Simulation summary

DFT-LDA predicts that AgCo₆Ni (P4/mmm) has a volume of 10.8 Å³ per atom. PET-MAD-S 1.6 (machine-learned potential) predicts that Pb7S6Se (R-3) has a volume of 27.2 Å³ per atom. DFT-LDA predicts that HfTiAl (P63/mmc) has a volume of 17.3 Å³ per atom. r2SCAN+D3(BJ) predicts that AlBr₆Sb (C2/m) has a volume of 34.5 Å³ per atom. MS2 predicts that Hf₂Hg₃Rh (P4mm) has a volume of 19.3 Å³ per atom. DFT (PBEsol) gives F₆MoNi (R-3) (under uniaxial strain of +2.4% in the [0001] direction) a volume of 12.7 Å³ per atom. SCAN predicts that CoRuW₂ (P4/mmm) has a volume of 13.6 Å³ per atom. SevenNet-0 (machine-learned potential) predicts that AuCu₂GeTe₄ (Aem2) has a volume of 28.2 Å³ per atom. DFT (PBEsol) predicts that LaPPd₂ (Cmmm) has a volume of 19.0 Å³ per atom. HSE06 hybrid DFT gives ordered AlAs₀.₂₅Sb₀.₇₅ (Amm2) a volume of 27.7 Å³ per atom. r2SCAN+SOC predicts that Au₂PdZn₂ (R-3m) has a volume of 15.4 Å³ per atom. DFT (PBEsol) predicts that BaP₃W (C2/m) has a volume of 24.6 Å³ per atom. r2SCAN+SOC gives Pd6Si (P4/mmm) (at 2 GPa) a volume of 14.9 Å³ per atom. SevenNet-l3i5 (machine-learned potential) predicts that Ca4N2HBr (R-3m) has a volume of 18.5 Å³ per atom. r2SCAN meta-GGA predicts that Ru4Rh2NiAl7 (C2/m) has a volume of 13.0 Å³ per atom. MACE-MPA-0+D3(BJ) (machine-learned potential) gives ordered In₀.₆₂₅Ga₀.₃₇₅Se (P3m1) (under uniaxial strain of +2% in the [11-20] direction) a volume of 28.5 Å³ per atom. r2SCAN meta-GGA predicts that MgCd2Zn2O5 (C2) has a volume of 13.5 Å³ per atom. DFT (PBEsol) gives Nb2Co2SiGe (P-4m2) (+1.2% uniaxial strain along [001]) a volume of 14.8 Å³ per atom. vdW-DF-C09 predicts that AsSe (P63/mmc) (at 4.5 GPa) has a volume of 25.2 Å³ per atom. In experiments on AsSe (P21/c) at ambient pressure, the volume is 26.63 Å³/atom (diffraction). revTPSS predicts that IrSbTe (P2₁/c) has a volume of 22.8 Å³ per atom. r2SCAN+D3(BJ) gives C2H7ClN4O4Te (P-1) a volume of 11.4 Å³ per atom. DFT-LDA gives Al₆NiTi (C2/m) (at a pressure of 2.5 GPa) a volume of 13.9 Å³ per atom. DFT (PBEsol) predicts that Al₂As₂Ga₃InSb₄ (P1) (P1 ordering, 43% unlike pairs) has a volume of 27.6 Å³ per atom. DFT-LDA gives LiMgP (P4/nmm) a volume of 15.1 Å³ per atom. r2SCAN meta-GGA gives CuInMg₅ (P4/mmm) a volume of 20.8 Å³ per atom. DFT (PBEsol) predicts that Ba₂O₆TaTi (Fm-3m) (at a pressure of 1.5 GPa) has a volume of 13.0 Å³ per atom. DFT (PBEsol) gives W2Co2NiRh (C2) (+1.6% biaxial strain in the (001) plane) a volume of 12.8 Å³ per atom. PET-OMat-S (machine-learned potential) predicts that CoMoTiW (Imm2) (under uniaxial strain of -0.5% in the [010] direction) has a volume of 14.7 Å³ per atom. MACE-MPA-0 (machine-learned potential) predicts that AuBiPb (P3m1) has a volume of 31.2 Å³ per atom. DFT (PBEsol) predicts that BiFeSbSc₃Ti₃ (P-6) has a volume of 19.7 Å³ per atom. SevenNet-0 (machine-learned potential) predicts that BaSrAu3Ge4As (Pmm2) has a volume of 23.4 Å³ per atom. PET-OMat-S (machine-learned potential) predicts that NbPt₃ (P2₁/m) (-3.6% biaxial strain parallel to (010)) has a volume of 15.5 Å³ per atom. Experimentally, unstrained NbPt3 (P21/m) has a volume of 15.35 Å³/atom (diffraction).